HSE06 hybrid DFT run on Ac1 Ni1 O4 Sr1 in I4mm finished: calculated band gap E_g = 0.0 eV
HSE06 hybrid DFT run on Be1 H5 Li1 Mg1 in C2/c finished: calculated band gap E_g = 4.9 eV
HSE06 hybrid DFT run on Ge2 Mg1 Ru2 Sr1 in P4mm finished: calculated band gap E_g = 0.0 eV
HSE06 hybrid DFT run on Cs3Ir2H9 in P63/mmc finished: calculated band gap E_g = 3.5 eV
r2SCAN+U run on Fe3 O24 P6 Sb2 V1 in P1 finished: calculated band gap E_g = 1.2 eV
HSE06 hybrid DFT run on Hf1 Mg1 Na2 Te4 in P2/m finished: calculated band gap E_g = 0.9 eV
GW (G0W0@r2SCAN) run on alpha-Ga4GeO8 finished: calculated band gap E_g = 5.0 eV
r2SCAN meta-GGA run on Ga8 In6 Sn1 in R-3 finished: calculated band gap E_g = 0.0 eV
GW (G0W0@HSE06) run on Ba2 Bi1 Ir1 O6 in P-1 finished: calculated band gap E_g = 1.4 eV
HSE06 hybrid DFT run on layered perovskite strontium pyroniobate in Cmc21 finished: calculated band gap E_g = 4.2 eV [lab value: band gap 3.9 eV (layered perovskite)]
HSE06 hybrid DFT run on CmO(OH) in P21/m finished: calculated band gap E_g = 4.5 eV
r2SCAN meta-GGA run on Ag2 Eu3 In9 in Immm finished: calculated band gap E_g = 0.0 eV
HSE06 hybrid DFT run on Cs2BaP2O6 in R-3m finished: calculated band gap E_g = 6.0 eV
HSE06 hybrid DFT run on manganese chromate in P2/c finished: calculated band gap E_g = 1.3 eV
HSE06 hybrid DFT run on Ag2 Br8 Na1 Ru1 in P2/m finished: calculated band gap E_g = 0.0 eV
HSE06 hybrid DFT run on Ag2 Eu1 Sb2 Sr1 in P-3m1 finished: calculated band gap E_g = 0.1 eV
HSE06 hybrid DFT run on Cu1 Pt2 Rh1 in I4/mmm finished: calculated band gap E_g = 0.0 eV
HSE06 hybrid DFT run on NaIn2NpBr6 in R3 finished: calculated band gap E_g = 3.6 eV
HSE06 hybrid DFT run on tellurium in R-3m finished: calculated band gap E_g = 0.0 eV [lab value: Te (P3121): band gap 0.33 eV]
r2SCAN meta-GGA run on LaNiGa2Ge in Imm2 finished: calculated band gap E_g = 0.0 eV
HSE06 hybrid DFT run on O7 Sb2 Te2 in C2/m finished: calculated band gap E_g = 3.5 eV
HSE06 hybrid DFT run on Br8 Ce1 Na2 Sr1 in P2/m finished: calculated band gap E_g = 1.7 eV
HSE06 hybrid DFT run on Au4 In2 Si1 in P21/m finished: calculated band gap E_g = 0.0 eV
r2SCAN meta-GGA run on C1 La3 O2 in Fddd finished: calculated band gap E_g = 0.0 eV